compound & symmetry & method & remark & computed band gap [eV] & experimental value \\
\hline
C₁₃H₁₄O₃S₂ & #4 & HSE06 & - & 4.3 & - \\
Ru₄O₃F₉ & #1 & HSE06 & - & 1.4 & - \\
cesium thallium iron chloride CsTlFe₂Cl₈ & #12 & HSE06 & - & 3.4 & - \\
hexagonal Li3Sb & P63/mmc & HSE06 & - & 0.9 & band gap 1.0 eV (hexagonal, n-type photocathode) \\
C₉H₂₁ClF₃N₃Si & #161 & HSE06 & - & 6.7 & - \\
calcium silver oxide CaAg₂O₄ & #57 & HSE06 & - & 2.2 & - \\
lithium thallium thorium chloride LiTlThCl₆ & #163 & HSE06 & - & 5.2 & - \\
CsAg₃SeS & #156 & HSE06 & - & 2.7 & - \\
In₂NpCl₃F₃ & #38 & HSE06 & - & 1.1 & - \\
lithium nickel iron oxide Li₅Ni₄FeO₁₀ & #12 & HSE06 & - & 1.9 & - \\
magnesium platinum indium germanide Mg₄Pt₂InGe & #187 & r2SCAN & - & 0.0 & - \\
Pd8Bi & I4/mmm & r2SCAN & - & 0.0 & - \\
La₂GeSi₂ & #12 & HSE06 & - & 0.0 & - \\
cesium mercury selenide Cs₂HgSe₂ & #55 & HSE06 & - & 2.9 & band gap 2.9 eV (powder, diffuse reflectance) \\
Ac(NO₃)(OH)₂ & #4 & HSE06 & - & 5.2 & - \\
CsPuGeSe₃ & #11 & r2SCAN+rVV10 & - & 0.5 & - \\
Cu2HgO & I41/amd & HSE06 & - & 1.6 & - \\
MnPt12Sb3 & P4/mmm & r2SCAN & - & 0.0 & - \\
rubidium lithium scandium fluoride Rb₂LiScF₆ & #225 & HSE06 & - & 9.4 & - \\
Gd4N2Se3 & C2/m & HSE06 & - & 2.2 & - \\
C12H12Br2CdN2 & C2/c & HSE06 & - & 3.5 & - \\
V₃OI₇ & #156 & HSE06 & - & 1.3 & - \\
potassium cerium titanium sulfide K₃Ce₂TiS₆ & #12 & HSE06 & - & 2.2 & - \\
SmYO₂S & #156 & HSE06 & 4f levels left out & 4.1 & - \\
Ge₂ON₂ & #36 & HSE06 & - & 4.4 & - \\
K2Li2ThO4 & C2/m & r2SCAN & - & 4.2 & - \\
scheelite-type PrAsO₄ & - & HSE06 & 4f levels left out & 6.2 & - \\
NiAs-type CoAs & - & HSE06 & - & 0.0 & CoAs (Pnma): band gap 0 eV (a metal, no gap) \\
lithium ytterbium antimonide LiYbSb & #62 & HSE06 & - & 0.5 & - \\
C₂H₆ClN₅O₄ & #2 & HSE06 & - & 5.7 & - \\
cubic CuSe₂ & - & HSE06 & - & 0.0 & band gap 0 eV (a metal, no gap) \\
Li₂VO₂(PO₄) & #33 & HSE06 & - & 4.9 & - \\